Crystal & Symmetry & System & Method & Remark & Result & experiment \\
\hline
HfZr2TiO8 & Pm & +3.6% uniaxial strain along [100] & GLLB-SC & - & conduction-band effective mass 1.58 m0 & - \\
tetragonal KCuVN$_{2}$ (potassium copper vanadium nitride) & P$\bar{4}$m2 & ε_[110] = -1%, uniaxial & SevenNet-0 (machine-learned potential) & - & E$_{strained}$ − E$_{unstrained}$ 0.652 meV per atom; uniaxial stress (tension positive) -1.384 GPa & - \\
rhombohedral intermetallic Mg$_{2}$LaCo$_{9}$ & R$\bar{3}$m & - & PBEsol & - & ρ 7.510 g cm⁻³; avg. NN distance r$_{NN}$ 2.481 angstrom; a 4.851 angstrom; unit cell dimension c 23.37 angstrom; average distance from the Co site to the atoms in its nearest-neighbour shell 2.423 angstrom & - \\
cubic CaF$_{2}$ (calcium fluoride) & Fm$\bar{3}$m & - & PBEsol & - & frequency of the lowest Γ-point optical mode (negative values denote imaginary frequencies) 253.9 cm-1; average ε$_{∞}$ 2.313 & electronic permittivity = 2.05 (fluorite, 300 K, FT-IR reflectivity and transmittance with Lorentz fit) \\
monoclinic Ru$_{2}$CoNiSi$_{8}$ (ruthenium cobalt nickel silicide) & Cm & ε_[001] = -2%, uniaxial & PBEsol & - & density of states N(E) averaged over approximately E$_{F}$ ± 0.4 eV 0.301 states/eV per atom; E$_{strained}$ − E$_{unstrained}$ 3.185 meV per atom; uniaxial stress (tension positive) -3.742 GPa & - \\
trigonal GaAlPSb & P3m1 & +3.38% shear deformation between [1$\bar{1}$00] and [0001] & PBEsol & - & frequency of the lowest Γ-point optical mode (negative values denote imaginary frequencies) 47.98 cm-1 & - \\
orthorhombic ScNbO$_{4}$ (scandium niobium oxide) & Cmmm & - & MACE-MPA-0 (machine-learned potential) & - & B$_{0}$ 173 GPa & - \\
trigonal PbGe$_{2}$C & P3m1 & under biaxial strain of -2% in the (0001) plane & rev-vdW-DF2 & doubtful & E$_{strained}$ − E$_{unstrained}$ 10.45 meV per atom & - \\